{"formula": "monoclinic WMo2Te6", "sg": "Cm", "xc": "HSE06", "calculated band gap [eV]": 1.30}
{"formula": "tetragonal RbInTe2", "sg": "I4/mcm", "xc": "HSE06", "calculated band gap [eV]": 1.84}
{"formula": "orthorhombic Cs2MnSe2", "sg": "Ibam", "xc": "HSE06", "calculated band gap [eV]": 3.20}
{"formula": "hexagonal PtGe (platinum monogermanide)", "sg": "P6_3/mmc", "experimental value": "PtGe (Pnma): band gap = 0 eV (a metal, no gap)", "xc": "revTPSS", "calculated band gap [eV]": 0.00}
{"formula": "hexagonal Ca10V6O25", "sg": "P-6", "xc": "r2SCAN+rVV10", "calculated band gap [eV]": 2.68}
{"formula": "NaLiSi10O21", "sg": "P-1", "xc": "r2SCAN+rVV10", "calculated band gap [eV]": 4.96}
{"formula": "luzonite-type In0.25Ga0.75P", "xc": "r2SCANh", "calculated band gap [eV]": 2.14}
{"formula": "Y3BiS6", "sg": "P21/m", "xc": "HSE06", "calculated band gap [eV]": 2.63}
{"formula": "tetragonal Sr2Ge4TeO12", "sg": "P4/nbm", "xc": "HSE06", "calculated band gap [eV]": 4.09}
{"formula": "orthorhombic Cs5RbPtTe2", "sg": "Amm2", "xc": "DD-r2SCANH with spin-orbit coupling", "calculated band gap [eV]": 2.82}
{"formula": "trigonal RhAuGe2", "sg": "P-3m1", "xc": "r2SCAN", "calculated band gap [eV]": 0.00}
{"formula": "cubic Sr12RuGe3H6O4", "sg": "Im-3", "xc": "r2SCAN", "calculated band gap [eV]": 0.68}